First-principles data

Zr2TiS6 (P-3m1), substitutional N impurity at the S site (site 2 of 3), 1 in 24; HSE06+D3(BJ); theoretical max. energy gap near EF: 0.613 eV; theoretical electronic gap between occupied and empty levels: 0.000 eV
BaLaAlS4 (P21/m); HSE06; theoretical max. energy gap near EF: 2.674 eV; theoretical electronic gap between occupied and empty levels: 2.674 eV
Sr3Sc2Cu2O5Se2 (I4/mmm), substitutional Bi impurity at the Se site, 1 in 4; HSE06; theoretical max. energy gap near EF: 1.816 eV; theoretical electronic gap between occupied and empty levels: 0.000 eV [observed: undoped Sr3Sc2Cu2O5Se2 (I4/mmm): band gap 2.9 eV]
Mg3Al2GeO8 (Cm); GW (G0W0@r2SCAN); theoretical max. energy gap near EF: 5.517 eV; theoretical electronic gap between occupied and empty levels: 5.517 eV